DFT results

PET-OMat-S (machine-learned potential) gives TaTiMoP3 (P3m1) a volume of 15.2 Å³ per atom.
PBEsol gives Cs2SnBr2Cl4 (I4/mmm, tetragonal) a formation energy of -1.53 eV per atom.
PET-OMAD-S (machine-learned potential) predicts that CdZnS2 (cadmium zinc sulfide) (P-4m2, tetragonal) (remark: without LO-TO splitting) has a highest zone-center phonon frequency of 304 cm⁻¹.
PBEsol predicts that CdSnO3 (R-3) (on the lattice of CdTiO3) (remark: doubtful) has a hole mass (harmonic mean over directions) of 2.086 m_e.
HSE03 gives ScGa2AlN4 (scandium gallium aluminum nitride) (P-4m2, tetragonal) a calculated smallest direct gap of 3.631 eV.
PBEsol predicts that cubic barium difluoride (Fm-3m, cubic) (at a pressure of 8 GPa) (remark: without LO-TO splitting) has a highest zone-center phonon frequency of 288 cm⁻¹. When BaF2 (fluorite, Fm-3m) at ambient pressure is measured, the highest zone-centre phonon is 240.9 cm⁻¹ (single crystal, 300 K, Raman spectroscopy).
PBEsol predicts that C54 titanium disilicide (Fddd, orthorhombic) (uniaxially strained by +0.75% along [010]) has a density of states within about 0.2 eV of the Fermi level of 0.366 states/eV per atom, a Drude plasma energy (mean over directions) of 5.153 eV, a resistivity times mean free path, ρλ (mean over directions) of 12.11 10⁻¹⁶ Ω m², an energy relative to the unstrained cell of 0.802 meV/atom and a uniaxial stress, positive in tension of 2.411 GPa. Experiment gives unstrained TiSi2 (Fddd) a plasma energy of 4.2 eV (optical).
PBEsol predicts that rock-salt cadmium monoxide (biaxially strained by +1.5% in the (111) plane, cell otherwise fixed) (remark: doubtful) has a density of states within about 0.2 eV of the Fermi level of 0.048 states/eV per atom.
PET-OMAD-S (machine-learned potential) gives matlockite-type BaFCl (P4/nmm) a shear modulus (Hill average) of 19.00 GPa, a Young's modulus (Hill average) of 49.92 GPa, an elastic constant C11 of 71.53 GPa, an elastic constant C12 of 26.43 GPa, an elastic constant C13 of 35.70 GPa and an elastic constant C33 of 63.06 GPa. In the lab, it shows a C11 of 71.9 GPa (sound velocities), a C12 of 28.2 GPa (sound velocities), a C13 of 31.9 GPa (sound velocities) and a C33 of 65.6 GPa (sound velocities).
r²SCANh predicts that Ga3AlN4 (gallium aluminum nitride) (P3m1, trigonal) has a calculated band gap of 3.54 eV. As measured, Al0.25Ga0.75N (alloy) has an optical gap of 4.2 eV (film, nanostructure, 10 K, approximate absorption edge, waveguide layer in GaN quantum dot heterostructure, photoluminescence excitation).
PBEsol gives Zr2RuC (zirconium ruthenium carbide) (P63/mmc, hexagonal) a formation energy of -0.51 eV per atom.
PET-OMat-S (machine-learned potential) gives C15 ZrV2 (Fd-3m) (remark: without LO-TO splitting) a highest zone-center phonon frequency of 249 cm⁻¹.
HSE06 predicts that Sc2GaN3 (scandium gallium nitride) (P-3m1, trigonal) (constrained to the Sc2InN3 lattice) has a calculated smallest direct gap of 3.192 eV.
PBEsol gives Ti2CGe MAX phase (P63/mmc, hexagonal) a volume of 13.0 Å³ per atom.
MS2 predicts that AlBN2 (R3m, rhombohedral) (+3% biaxial strain parallel to (0001)) has a calculated smallest direct gap of 4.293 eV.
optB88-vdW predicts that Ti3AlC (titanium aluminum carbide) (Pm-3m, cubic) has a density of states within about 0.2 eV of the Fermi level of 0.624 states/eV per atom.